DFT results

ScInO3 in R3, neutral O vacancy (site 2 of 2), 40-atom cell by HSE06 -> computed widest gap near the Fermi level 3.378 eV, computed gap between filled and empty levels 3.378 eV
rhombohedral CsCaN3O6 in #146 by HISS+SOC -> computed widest gap near the Fermi level 5.794 eV, computed gap between filled and empty levels 5.794 eV
monoclinic NiB2O4 in #15 by B3PW91 (remark: not the ground state) -> computed widest gap near the Fermi level 4.799 eV, computed gap between filled and empty levels 4.799 eV, largest spin moment on one atom 1.718 μB
orthorhombic K2HN3C3O3 in #63 by HSE06 -> computed widest gap near the Fermi level 5.982 eV, computed gap between filled and empty levels 5.982 eV [experimental value: optical gap = 4.94 eV (UV absorption cut-off edge)]
monoclinic NaOH in P21/m, neutral H vacancy, 24-atom cell by PBEsol0 (remark: doubtful) -> computed widest gap near the Fermi level 3.589 eV
orthorhombic YAlO3 in #62 by HSE06 -> computed widest gap near the Fermi level 7.435 eV, computed gap between filled and empty levels 7.435 eV
trigonal HfSn4S2Se8 in #156, Pb on the Sn site (site 2 of 4), 1 out of 12 by DD-r²SCANH -> computed widest gap near the Fermi level 1.109 eV, computed gap between filled and empty levels 1.109 eV
orthorhombic SrCaHf2O6 in #44, neutral vacancy on the O sublattice (site 1 of 3), 30 atoms/cell by r²SCAN -> computed widest gap near the Fermi level 3.035 eV, computed gap between filled and empty levels 1.093 eV
monoclinic Pb4SnS4Se in #5, In on the Sn site, 1 out of 5 by HSE06 (remark: doubtful: the cells may differ in a second way, such as a distortion that only some of them made, so their differences needn't come from the stated change) -> computed widest gap near the Fermi level 0.759 eV
monoclinic Ba2ZnO2Cl2 in #12, Sb on the Zn site, 1 out of 6 by GGA-PBEsol -> computed widest gap near the Fermi level 2.203 eV, computed gap between filled and empty levels 0.621 eV
Ba3InS4Cl in I4/mcm, neutral Li interstitial, 36-atom cell by HSE06 -> computed widest gap near the Fermi level 2.363 eV, computed gap between filled and empty levels 0.947 eV, net spin moment of the cell 1 μB, largest spin moment on one atom 0.156 μB
trigonal InGa3Te3Se in #156, Bi on the Se site, 1 out of 4 by CAM-B3LYP -> computed widest gap near the Fermi level 1.535 eV, computed gap between filled and empty levels 0.000 eV
Tl2PbHfS4 in C2/c, neutral Hf interstitial, 32-atom cell by SCAN0 -> computed widest gap near the Fermi level 0.857 eV, computed gap between filled and empty levels 0.000 eV
monoclinic Cd5STe4 in #8, neutral H in an interstitial position, 30 atoms/cell by HSE06 -> computed widest gap near the Fermi level 1.361 eV, computed gap between filled and empty levels 0.000 eV
K2PdF3Cl in Amm2, In substituting for Pd, 1 in 4 by r²SCAN (remark: doubtful) -> computed widest gap near the Fermi level 1.642 eV
trigonal RuAgF6 in #163, O on the F site, 8.33% O doping by HSE06 (remark: doubtful) -> computed widest gap near the Fermi level 1.951 eV
tetragonal Ag2HgGeTe4 in #82 by HSE06 -> computed widest gap near the Fermi level 0.567 eV, computed gap between filled and empty levels 0.567 eV
monoclinic In5P4Sb in #8, neutral vacancy on the In sublattice (site 5 of 5), 30 atoms/cell by HSE06 -> computed widest gap near the Fermi level 0.734 eV, computed gap between filled and empty levels 0.000 eV
rhombohedral Zn7S4Se3 in #146 by HSE06 -> computed widest gap near the Fermi level 2.926 eV, computed gap between filled and empty levels 2.926 eV
wurtzite-derived ZnSiN2, Sn on the Zn site, 1 out of 8 by B3PW91 (remark: doubtful) -> computed widest gap near the Fermi level 2.615 eV
trigonal Ca2Al2Se5 in #164, Ge on the Al site, 1 out of 8 by DD-r²SCANH -> computed widest gap near the Fermi level 0.367 eV, computed gap between filled and empty levels 0.000 eV
K2Ti2O5 in C2/m by HSE06 -> computed widest gap near the Fermi level 5.183 eV, computed gap between filled and empty levels 5.183 eV
w-BN, In on the B site, 1 out of 36 by HSE06 -> computed widest gap near the Fermi level 6.317 eV, computed gap between filled and empty levels 6.317 eV [experimental value: undoped BN (phase not stated): band gap = 6.4 eV (300 K, indirect)]
AgBC4N4 in P-43m by HSE06 -> computed widest gap near the Fermi level 5.828 eV, computed gap between filled and empty levels 5.828 eV
trigonal CaInVF6 in #149 by HSE06 (remark: doubtful) -> computed widest gap near the Fermi level 3.206 eV
monoclinic Lu2ZnO4 in #12 by HSE12 -> computed widest gap near the Fermi level 4.923 eV, computed gap between filled and empty levels 4.923 eV
Zn8Se3Te5 in P3m1 by HSE06 -> computed widest gap near the Fermi level 1.465 eV, computed gap between filled and empty levels 1.465 eV
RhBr3, S on the Br site in a sheet, 1 out of 24 by HISS -> computed widest gap near the Fermi level 2.645 eV, computed gap between filled and empty levels 2.645 eV, net spin moment of the cell 1 μB, largest spin moment on one atom 0.564 μB
TiCl2, nanosheet by r²SCAN+D3(BJ) -> computed widest gap near the Fermi level 1.043 eV, computed gap between filled and empty levels 1.043 eV
LiNbO2 in R3m by HSE06 -> computed widest gap near the Fermi level 2.450 eV, computed gap between filled and empty levels 2.450 eV
tetragonal BeZn3S4 in #121 by GGA-PBEsol -> computed widest gap near the Fermi level 2.744 eV, computed gap between filled and empty levels 2.744 eV
monoclinic Ag3BrI2 in #8 by LAK -> computed widest gap near the Fermi level 1.767 eV, computed gap between filled and empty levels 1.767 eV